First-principles data

Crystal & Space group & System & lab value & Functional & Remark & Result \\
\hline
TaZr3C2 & #164 & - & - & LDA & - & mean density of states in a window of roughly ±0.4 eV centred on EF 0.798 states/eV per atom \\
MgV2S4 & Pnnm & on the lattice of MgNb2S4 & - & r2SCAN & - & theoretical minimum direct band gap 0.664 eV \\
TiS2O6 & P-3m1 & - & - & rev-vdW-DF2 & doubtful & conduction-band effective mass 1.63 m₀ \\
Pd3AuZn & C2/c & - & - & r2SCAN & - & lattice parameter a 4.738 Å; b-axis lattice constant 13.99 Å; cell length c 4.755 Å; crystallographic density Dx 12.76 g/cm^3; average nearest-neighbor distance 2.731 Å; conventional-cell β 106.2 ° \\
PtPd2Sc3Li3Si3 & #44 & - & - & PBEsol & doubtful & hole effective mass (harmonic mean over directions) 0.372 m₀ \\
VSnS4 & I-4 & - & - & BEEF-vdW & doubtful: it includes the strain energy of another functional's geometry & formation enthalpy -0.55 eV per atom \\
BaSrH2Br4 & P1 & P1 order with 50% unlike pairs & - & HSE06 & - & relative energy E_rel (reference: Pm ordering) 4.846 meV/atom \\
B6Sb & #166 & - & - & PET-OMAD-S (machine-learned potential) & without LO-TO splitting & highest optical phonon frequency at Γ 962 cm^-1 \\
InCdCu2Ag2Sc2 & #115 & - & - & r2SCAN & doubtful: the k-mesh, or the interpolation on it, may be too coarse & lattice parameter a 4.626 Å; cell length c 6.579 Å \\
Mn3FeB3C & Pm & +2.4% biaxial strain in the (001) plane & - & PBEsol & - & lattice parameter a 4.091 Å; b-axis lattice constant 2.955 Å; cell length c 5.301 Å; crystallographic density Dx 6.870 g/cm^3; average nearest-neighbor distance 1.939 Å; shortest bond length from B to its first coordination sphere 1.755 Å \\
Al4IrRh3 & #123 & - & - & PBEsol+DMFT & - & largest screened d-shell local moment in the paramagnetic phase 0.049 Bohr magnetons; highest instantaneous on-site magnetic moment of the d electrons 1.120 Bohr magnetons; quasiparticle mass enhancement 1.064 \\
Ta2Si & I4/mcm & +2.4% uniaxial strain along [110] & - & vdW-DF3-opt1 & - & mean density of states in a window of roughly ±0.2 eV centred on EF 0.577 states/eV per atom; energy relative to the unstrained structure 7.967 meV/atom; uniaxial tensile stress (negative in compression) 6.747 GPa \\
AuCu5Co4Hf6 & #38 & under 4 GPa & - & PET-MAD-S 1.6 (machine-learned potential) & - & mean atomic volume 15.0 Å^3/atom \\
ZnFe2Co & #99 & - & - & PBEsol+SOC & - & mean density of states in a window of roughly ±0.2 eV centred on EF 0.995 states/eV per atom; maximum local spin moment 2.471 Bohr magnetons; largest magnitude of the atomic orbital moment μL 0.080 Bohr magnetons \\
Heusler TiPd2Al & Fm-3m & - & - & HSE06 & - & mean density of states in a window of roughly ±0.2 eV centred on EF 0.659 states/eV per atom; average Fermi velocity 3.963 10⁵ m/s \\
Ge6H22N2O6P2 & #14 & - & - & r2SCAN+rVV10 & - & theoretical energy band gap 4.11 eV \\
TlNa2PS4 & #121 & - & - & LDA & - & mean atomic volume 22.9 Å^3/atom \\
Ag2CdSiSe2Te2 & C2 & - & - & MACE-MPA-0 (machine-learned potential) & - & wavenumber of the lowest-lying optical phonon at the Brillouin zone centre (negative if imaginary) 31.34 cm^-1 \\
AlCdCu4 & #12 & in the Cu4ZnAl lattice & - & PBEsol & - & mean density of states in a window of roughly ±0.2 eV centred on EF 0.265 states/eV per atom \\
PbCsI2Br & #47 & - & - & PET-MAD-S 1.6 (machine-learned potential) & - & formation enthalpy -1.40 eV per atom \\
Mg6W & #225 & - & - & OFR2 & - & mean atomic volume 21.4 Å^3/atom \\
CaNbVO6 & Cm & +4.5% shear strain between [010] and [100] & - & PBEsol & - & onset energy of strong light absorption (abs. coeff. 10/μm) 2.752 eV; n(589 nm) 2.624; extinction coefficient at 589 nm 0.000; n(193 nm) 1.885 \\
CrMoRu2N4 & #187 & - & - & LDA & - & theoretical energy band gap 0.00 eV \\
PbMgZnSe3 & P3m1 & - & - & GLLB-SC & - & theoretical minimum direct band gap 2.568 eV \\
Bi2PdSrO6 & #146 & - & - & vdW-DF2 & doubtful: the cell is unstable against strain in DFT & bulk modulus B0 90 GPa \\
HgSnBi2 & I-42d & - & - & HSE06 & - & theoretical energy band gap 0.00 eV \\
Ni3Sn-type InNi3 & - & biaxially strained by +4.5% in the (0001) plane & unstrained InNi3 (P63/mmc): band gap 0 eV (a metal, no gap) & MS-B86bl & - & theoretical energy band gap 0.00 eV \\
Ag3Cd2BiO6 & C2/m & - & - & HSE06 & doubtful & theoretical energy band gap 0.84 eV \\
Pd6YSb & #123 & - & - & LDA & - & mean density of states in a window of roughly ±0.2 eV centred on EF 0.389 states/eV per atom \\
ordered PtSe1.2Te0.8 & #164 & - & - & rVV10 & - & elastic stiffness coefficient c33 49.31 GPa; elastic stiffness coefficient c44 28.32 GPa; isotropic Poisson ratio (VRH) 0.272 \\
Fe3LaGe2 & #194 & ferromagnetic order & - & LDA & doubtful: it includes the strain energy of another functional's geometry & formation enthalpy -0.38 eV per atom \\
Cr2TaMoC4 & Pmm2 & Pmm2 order with 44% unlike pairs & - & PBEsol & - & mean density of states in a window of roughly ±0.4 eV centred on EF 0.481 states/eV per atom \\